DFT results

Crystal & Space group & Theory & E$_{form}$ [eV/atom] & lab value \\
\hline
blue vitriol (CuSO$_4$·5H$_2$O) & - & revPBE+D3 & -0.99 & formation enthalpy = -2280 kJ/mol for CuSO4(H2O)5 (triclinic) \\
Al$_2$Mg$_3$Si$_3$O$_{12}$ & Ia$\bar{3}$d & B3LYP & -3.11 & formation enthalpy = -1484.9 kcal/mol (298 K) \\
Tl2TeI6 & P21/c & rev-vdW-DF2 & -0.38 & - \\
FeCuS$_2$ & I$\bar{4}$2d & r²SCAN+D4 & -0.55 & formation enthalpy = -190.4 kJ/mol (tetragonal, 298 K) \\
BaCuSeF & P4/nmm & vdW-DF-cx & -2.10 & - \\
B$_6$P & R$\bar{3}$m & AM05 & -0.29 & formation enthalpy = -129.7 kJ/mol, or -0.19204 eV/atom (298 K, from white phosphorus; uncertainty up to 25 kcal/mol; assumed Debye temperature used, vapour equilibrium) \\
sperrylite (PtAs$_2$) & - & HSEsol & -0.70 & formation enthalpy = -176 kJ/mol (give or take 0.051, at 298 K, from decomposition pressures by torsion effusion) \\
cubic Laves phase Al$_2$Sc & - & GGA-PBE & -0.49 & formation enthalpy = -141.6 kJ/mol (reaction calorimetry) \\
NaAsSe2 & Pbca & rVV10 & -0.55 & - \\
CsSbS$_2$ & P2$_1$/c & HSE06+D3 & -0.85 & - \\
Au$_2$Lu & I4/mmm & rev-vdW-DF2 & -0.88 & - \\
C15 Co$_2$Zr & Fd$\bar{3}$m & vdW-DF-cx & -0.36 & formation enthalpy = -107 kJ/mol (298 K, direct synthesis calorimetry) \\